Computed values

Within r2SCAN, Ta2GaC MAX phase (space group P63/mmc) is found to have an average volume per atom of 14.2 Å³/atom. Within r2SCANh, In2Si2O7 (space group P21/c) is found to have an average volume per atom of 11.8 Å³/atom. As measured, In2Si2O7 (C2/m) has a volume of 11.89 Å³/atom (300 K, diffraction). Within r2SCAN, Y5RhAu9 (space group Cm, no. 8) is found to have an average volume per atom of 20.6 Å³/atom. Within r2SCANh, Cs2CdBeAu2Te4 (space group C222, no. 21) is found to have an average volume per atom of 35.6 Å³/atom. DyNiAl2 (space group Cmcm, no. 63) was studied in r2SCAN+rVV10, where its average volume per atom equals 17.4 Å³/atom. Ga3Mo4Se10S (space group P321, no. 150) was studied in r2SCAN+rVV10, where its average volume per atom equals 22.2 Å³/atom. Within r2SCAN, CdNi2O4 (space group R-3m) is found to have an average volume per atom of 10.9 Å³/atom. ZnIn2SnP4 (space group P-42m) was studied in r2SCAN+rVV10, where its average volume per atom equals 23.9 Å³/atom. Within PBEsol, Th2Pt2Au2InSn (space group P-3m1, no. 164) is found to have an average volume per atom of 21.8 Å³/atom. Within r2SCAN, LiCuTe (space group F-43m, no. 216) is found to have an average volume per atom of 20.0 Å³/atom. Within r2SCAN, CaMgZn2O4 (space group Pmn21, no. 31) is found to have an average volume per atom of 13.0 Å³/atom. Within r2SCAN, BiScCl6 (space group P-31c) is found to have an average volume per atom of 30.6 Å³/atom. MnCoSi4 (space group Cmce) was studied in r2SCAN, where its average volume per atom equals 12.4 Å³/atom. Within PBEsol, NbV2 (space group Fd-3m) is found to have an average volume per atom of 14.7 Å³/atom. Ti3CdN (space group Pm-3m) was studied in PBEsol, where its average volume per atom equals 14.1 Å³/atom. rock salt RbH (space group Fm-3m, no. 225) was studied in r2SCAN, where its average volume per atom equals 27.1 Å³/atom. In experiments on RbH (Fm-3m), the volume is 27.35 Å³/atom (298 K, diffraction). Ti4As3 (space group I-43d) was studied in PBEsol, where its average volume per atom equals 15.6 Å³/atom. Within r2SCAN+rVV10, LiInSeS (space group F-43m) is found to have an average volume per atom of 19.9 Å³/atom. Within r2SCAN, half-Heusler LuPtSb (space group F-43m) is found to have an average volume per atom of 22.8 Å³/atom. Sr2AuScO4 (space group Pbcn) was studied in r2SCAN, where its average volume per atom equals 16.6 Å³/atom. Na4Pb2Sb2IBr (space group R3m, no. 160) was studied in HSE06+D3, where its average volume per atom equals 29.4 Å³/atom. FeNbO4 (space group Pbcn, no. 60) was studied in r2SCAN+U, where its average volume per atom equals 11.1 Å³/atom. In experiments on FeNbO4 (P2/c), the volume is 10.82 Å³/atom (diffraction). LiWOF4 (space group P4/n, no. 85) was studied in r2SCAN+U, where its average volume per atom equals 12.7 Å³/atom. Within r2SCAN+rVV10, B2NOF7 (space group P1) is found to have an average volume per atom of 11.7 Å³/atom. Within r2SCAN, BiAuS2 (space group C2/c) is found to have an average volume per atom of 27.9 Å³/atom. Within r2SCAN, Hf6Fe15Ga8 (space group Fm-3m, no. 225) is found to have an average volume per atom of 14.1 Å³/atom. NdAg3As (space group P21/m) (no spin) was studied in r2SCAN, where its average volume per atom equals 21.1 Å³/atom. PbSn2As2 (space group R-3m) was studied in optB86b-vdW, where its average volume per atom equals 26.8 Å³/atom. NiSi3P4 (space group Cm, no. 8) was studied in r2SCAN, where its average volume per atom equals 17.5 Å³/atom. In experiments on NiSi3P4 (I-42m), the volume is 17.22 Å³/atom (diffraction). Within r2SCAN, Ba6IrAu (space group Fdd2) is found to have an average volume per atom of 52.5 Å³/atom. Sn6Ge (space group P42/ncm, no. 138) was studied in r2SCAN, where its average volume per atom equals 33.8 Å³/atom. Within r2SCAN+rVV10, LiGaAlSnSb (space group R3m, no. 160) is found to have an average volume per atom of 24.4 Å³/atom.